Calculated properties

zinc platinum oxide (Zn6PtO8) [Pnnm, #58] | hybrid DFT (HSE06) | calculated band-gap energy 2.46 eV
rhodium zinc telluride (Rh2ZnTe) [Fm-3m, #225] | hybrid DFT (HSE06) | calculated band-gap energy 0.00 eV
lithium silver gallium bromide (Li3Ag14GaBr18) [P31m, #157] | r2SCAN+D4 | calculated band-gap energy 1.44 eV
titanium rhenium boride (TiRe2B4) [Immm, #71] | DFT (r2SCAN) | calculated band-gap energy 0.00 eV
O6SeW [P21/c, #14] | HSE06+D3 | calculated band-gap energy 4.05 eV
Mn4GaB4 [Immm] | DFT (r2SCAN) | calculated band-gap energy 0.00 eV
CdLi2S4Si [Pmn21, #31] | hybrid DFT (HSE06) | calculated band-gap energy 3.87 eV [measured: band gap = 3.76 eV (orthorhombic)]
Ba3CaFe6La2O16 [P4mm, #99] | r2SCAN+U | calculated band-gap energy 1.80 eV
KCaBiF6 [Cmcm] | hybrid DFT (HSE06) | calculated band-gap energy 5.96 eV
rubidium lithium oxide (RbLiO) [Cmce, #64] | hybrid DFT (HSE06) | calculated band-gap energy 3.72 eV
strontium iron chromium oxide (Sr2FeCrO8) [P-1, #2] | hybrid DFT (HSE06) | calculated band-gap energy 3.37 eV
orthorhombic perovskite strontium metaplumbate | hybrid DFT (HSE06) | calculated band-gap energy 1.38 eV [measured: band gap = 1.76 eV (optical)]
zinc beryllium selenide (ZnBe3Se4) [I-42m, #121] | DD-r2SCANH with spin-orbit coupling | calculated band-gap energy 3.91 eV
Ag2Cs3LiS2Te [P21/m, #11] | HSE06+D3 | calculated band-gap energy 2.16 eV
Ba-Sr-Au-Bi compound Ba2Sr2AuBi2 [R-3m, #166] | r2SCAN+rVV10 | calculated band-gap energy 0.00 eV
gadolinium aluminum oxide (Gd12Al12O35) [Pm, #6] | DFT (r2SCAN) | calculated band-gap energy 1.84 eV